DFT-LDA predicts that monoclinic NiSnBi2O8 (space group No. 12) has a volume of 12.8 Å³/atom.

GGA-PBEsol predicts that trigonal YYbAl2O6 (space group No. 164) has a volume of 11.4 Å³/atom.

GGA-PBEsol gives monoclinic ordered LaCl1.5Br1.5 (space group No. 6) a volume of 27.9 Å³/atom.

rev-vdW-DF2 gives hexagonal ordered Ga0.5Al0.5BN2 (space group No. 187) a volume of 11.7 Å³/atom.

PBE+D3 predicts that trigonal ordered Cd0.5Zn0.5Te (space group No. 156) has a volume of 31.9 Å³/atom.

r2SCAN meta-GGA gives rock-salt LaSb (space group Fm-3m) a volume of 35.3 Å³/atom. Experiment gives it a volume of 34.35 Å³/atom (diffraction).

GGA-PBE predicts that monoclinic W3Ta5 (space group No. 10) has a volume of 17.4 Å³/atom.

GGA-PBE gives monoclinic ordered Hf0.5Ti0.5SiO4 (space group No. 6) (-1% isotropic strain within the (001) plane) a volume of 9.7 Å³/atom.

GGA-PBE predicts that rhombohedral Al2S3 (space group No. 167) (-1.5% isotropic strain within the (0001) plane) has a volume of 17.1 Å³/atom.

rev-vdW-DF2 gives BN (space group P-6m2) a volume of 8.8 Å³/atom. As measured, BN (F-43m) has a volume of 5.91 Å³/atom (diffraction).

GGA-PBE predicts that tetragonal Ba2NbSnO6 (space group No. 123) (+0.75% isotropic strain within the (001) plane) has a volume of 15.1 Å³/atom.

GGA-PBE gives orthorhombic PtCoSi2 (space group No. 26) (uniaxial strain ε = -2.4% along [100]) a volume of 13.4 Å³/atom.

SevenNet-l3i5+D3(BJ) (machine-learned potential) predicts that rhombohedral In2CS (space group No. 160) has a volume of 20.7 Å³/atom.

vdW-DF-cx gives orthorhombic LiLaPbP2 (space group No. 47) (-1.5% isotropic strain within the (001) plane) a volume of 21.3 Å³/atom.

PBE+D3(BJ) gives Mo3ReS4Se4 (space group Pm) (-1.2% biaxial strain in the (001) plane) a volume of 18.0 Å³/atom.

CHGNet 0.3.0 (machine-learned potential) predicts that rock-salt ZrN (space group Fm-3m) has a volume of 12.3 Å³/atom. In experiments on it, the volume is 11.99 Å³/atom (diffraction).

PET-MAD-S 1.6 (machine-learned potential) predicts that hexagonal Ti3AlGe2 (space group No. 194) has a volume of 17.7 Å³/atom.

GGA-PBEsol gives orthorhombic FeGe2 (space group No. 69) (+1% isotropic strain within the (001) plane) a volume of 14.0 Å³/atom.

MACE-MPA-0 (machine-learned potential) predicts that monoclinic WC3O8 (space group No. 5) (under 8 GPa pressure) has a volume of 9.1 Å³/atom.

PET-OMat-S (machine-learned potential) predicts that trigonal InAuSb2 (space group No. 156) has a volume of 33.1 Å³/atom.

PBE+D3(BJ) gives rhombohedral BiSb3Te6 (space group No. 160) (+1.5% isotropic strain within the (010) plane) a volume of 32.6 Å³/atom.

GGA-PBE predicts that orthorhombic VWC2 (space group No. 25) has a volume of 10.0 Å³/atom.

GGA-PBEsol predicts that Ga5P2As3 (space group R3m) has a volume of 21.6 Å³/atom.

GGA-PBEsol gives hexagonal Zr5Sn3 (space group No. 193) a volume of 22.0 Å³/atom.

GGA-PBE gives GeSi3O8 (space group C2) a volume of 15.4 Å³/atom.

PET-OMat-S (machine-learned potential) predicts that orthorhombic Cu2NiSn (space group No. 63) (+0.5% isotropic strain within the (001) plane) has a volume of 13.9 Å³/atom. In the lab, unstrained Cu2NiSn (Fm-3m) shows a volume of 13.26 Å³/atom (diffraction).

rigid-ion Morse (force field) predicts that orthorhombic LiAlTi2O6 (space group No. 25) (under 9 GPa pressure) has a volume of 10.1 Å³/atom.

vdW-DF-cx gives orthorhombic ordered Ge0.5Si0.5O2 (space group No. 65) a volume of 8.8 Å³/atom.

GGA-PBE gives monoclinic ordered HgS0.5Se0.5 (space group No. 8) a volume of 28.9 Å³/atom.

r2SCAN meta-GGA predicts that cubic Ca2SnZrO6 (space group No. 225) has a volume of 13.4 Å³/atom.

SCAN predicts that Li (space group Fm-3m) has a volume of 20.7 Å³/atom. In experiments on it, the volume is 21.35 Å³/atom (diffraction).

GGA-PBE predicts that tetragonal Ni6PbSb (space group No. 123) has a volume of 13.4 Å³/atom.